Calculated properties

When pyrite-type CuS₂(0 0 1) (t_film = 11.4 Å) is calculated with LDA, the work function is 5.24 eV.

We ran GGA-PBEsol on the Pt-Ni-Cu compound PtNiCu₂ in Pmm2, #25 and found that its lattice constant a is 2.624 Å, its length of lattice vector b is 3.584 Å, its c-axis lattice parameter is 5.163 Å, its density ρ is 13.03 g cm⁻³, its mean nearest-neighbor separation is 2.514 Å and its minimum nearest-neighbour distance is 2.481 Å.

When a nanosheet of tin hafnium oxide (SnHfO₃) in R3̄, #148 (1L) is calculated with LDA (remark: doubtful: it includes the strain energy of another functional's geometry), the formation energy is -2.82 eV/atom.

We ran GGA-PBE on the (112̄0) face of magnesium cadmium zinc oxide (Mg₂CdZnO₄) in P3m1, #156 (t_film = 6.7 Å) and found that its surface formation energy is 0.93 J m⁻².

When the (010) surface of PdNiSi2 in Pmn21 (16.1 Å film) is calculated with GGA-PBEsol, the mean nearest-neighbor separation is 2.329 Å, the slab thickness between the outermost nuclei is 14.89 Å and the minimum nearest-neighbour distance is 2.250 Å.

When Pb₃SeTe₂(101̄0) in P3̄m1, #164 (t_film = 7.8 Å) is calculated with LDA, the calculated energy gap is 0.50 eV.

We ran GGA-PBEsol on the Zn_In defect (site 2 of 6) in In₆N₅P in P3m1, #156 (1/24 substitution) (remark: doubtful) and found that its ΔE_sub is 0.60 eV.

When the (0 1 0) face of cesium iodide (CsI₃) in Pnma, #62 (t_film = 10.2 Å) is calculated with LDA, the ionization potential (IP) is 5.76 eV.

We ran AM05 on SrPtAs in P63/mmc (remark: doubtful) and found that its density of electronic states g(E) within roughly 0.4 eV on either side of the Fermi level is 0.503 states/eV per atom.

We ran GGA-PBE on a nanosheet of Mo₃SeS₅ and found that its mean nearest-neighbor separation is 2.425 Å, its thickness t measured between outermost atomic centres is 3.288 Å, its lattice constant a is 5.548 Å, its avg. distance from Se to its 3 NNs is 2.541 Å and its avg. distance from S to its 3 NNs is 2.412 Å.

When a nanosheet of NbOBrI in C2, #5 (1L) is calculated with PBE+D3(BJ), the cleavage energy Ecl is 0.28 J m⁻².

When SiSn in Cm, #8 is calculated with GGA-PBEsol (remark: doubtful), the density of electronic states g(E) within roughly 0.2 eV on either side of the Fermi level is 0.073 states/eV per atom.

We ran MACE-MPA-0+D3(BJ) (machine-learned potential) on the (0 1 0) face of hafnium titanium oxide (HfTiO₄) in P2₁2₁2, #18 (t_film = 7.6 Å) and found that its surface formation energy is 1.48 J m⁻².

We ran GGA-PBEsol on Hf₄S₇O in P1, #1 and found that its lattice constant a is 5.941 Å, its length of lattice vector b is 6.037 Å and its c-axis lattice parameter is 6.343 Å.

When In2GaAs2Sb in Imm2 is calculated with r²SCAN, the volume per atom is 28.5 A^3/atom.

When Al substituting for Si (site 8 of 8) in HfTi7Si8 in Pm (6.25% Al) is calculated with GGA-PBEsol, the density of electronic states g(E) within roughly 0.4 eV on either side of the Fermi level is 0.406 states/eV per atom.

When In3PSb2 in Imm2 is calculated with SevenNet-0 (machine-learned potential) (remark: without LO-TO splitting), the maximum zone-center phonon frequency (no LO-TO splitting) is 276 cm⁻¹.

When a nanosheet of gamma-GaSe (1L) is calculated with revPBE+D3(BJ), the electron affinity (EA) is 3.62 eV. Measurements on GaSe (phase not stated) find an electron affinity of 3.35 eV.

When the Ni_Ti defect in orthorhombic perovskite TiBaO₃ (25% Ni-doped, under +1% (001) epitaxial strain) is calculated with GGA-PBE, the calculated largest energy gap near the Fermi level is 0.865 eV and the calculated occupied-unoccupied gap is 0.262 eV. When TiBaO3 (P4mm) is measured, the band gap is 3.2 eV (undoped).

When the S_Br defect in matlockite-type SrFBr in P4/nmm, #129 (1/8 substitution) is calculated with HSE06@PBE, the calculated largest energy gap near the Fermi level is 3.719 eV, the calculated occupied-unoccupied gap is 2.003 eV, the net μ_spin per cell is 1 μB and the highest spin moment of any atom is 0.435 μB.

When HfTiSi4 in Amm2 is calculated with r²SCAN, the density of electronic states g(E) within roughly 0.4 eV on either side of the Fermi level is 0.245 states/eV per atom.

When the (111) surface of Au in Fm-3m (18.8 Å film) is calculated with r²SCAN, the work function is 5.26 eV. Experiment gives the (111) surface of Au (Fm-3m) a work function of 5.31 eV (fcc, (111) face).

We ran GGA-PBEsol on HfNbTi2O8 in P422 and found that its lattice constant a is 5.008 Å, its c-axis lattice parameter is 4.835 Å, its density ρ is 6.779 g cm⁻³, its mean nearest-neighbor separation is 1.921 Å and its avg. distance from Ti to its 4 NNs is 1.875 Å.

We ran GGA-PBEsol on hafnium zirconium titanium silicide (HfZr₂TiSi₄) in Pm, #6 (remark: doubtful: it includes the strain energy of another functional's geometry) and found that its formation energy is -0.94 eV/atom.

We ran GGA-PBEsol on a (100) surface slab of manganese aluminum germanide (MnAlGe) (~8 Å thick, outermost Mn replaced by Fe) and found that its work function is 4.60 eV.

When the (010) surface of GeSiO4 in P21212 (9.4 Å film) is calculated with PET-OMat-S (machine-learned potential), the surface formation energy is 0.99 J m⁻².

When P substituting for O (4-fold site) in InAlO3 in P63/mmc (1 in 18) is calculated with GGA-PBEsol, the net μ_spin per cell is 1 μB and the highest spin moment of any atom is 0.260 μB.

When the (0 1 0) face of cadmium antimonide (CdSb) in Pbca, #61 (t_film = 8.3 Å) is calculated with MACE-MPA-0 (machine-learned potential), the surface formation energy is 0.33 J m⁻².

When TiO in P-62m is calculated with GGA-PBEsol, the lattice constant a is 4.956 Å, the c-axis lattice parameter is 2.838 Å, the density ρ is 5.269 g cm⁻³, the mean nearest-neighbor separation is 1.998 Å and the minimum nearest-neighbour distance is 1.957 Å. In experiments on it, a = 4.994, c = 2.877 Å (single crystal, X-ray diffraction). In experiments on TiO (cubic, Fm-3m), the density is 4.95 g/cm³ (298 K).

We ran MACE-MPA-0 (machine-learned potential) on orthorhombic SnCd₂O₄ and found that its volume per atom is 13.2 A^3/atom. Experiment gives it a volume of 12.51 Å³/atom (diffraction).

We ran PET-OMAD-S (machine-learned potential) on Al₃In₃AsP₅ in Cm, #8 and found that its bulk elastic modulus is 71 GPa.

We ran SCAN on a (001) film of WSi2 (about 12 Å thick) and found that its density of electronic states g(E) within roughly 0.2 eV on either side of the Fermi level is 0.311 states/eV per atom.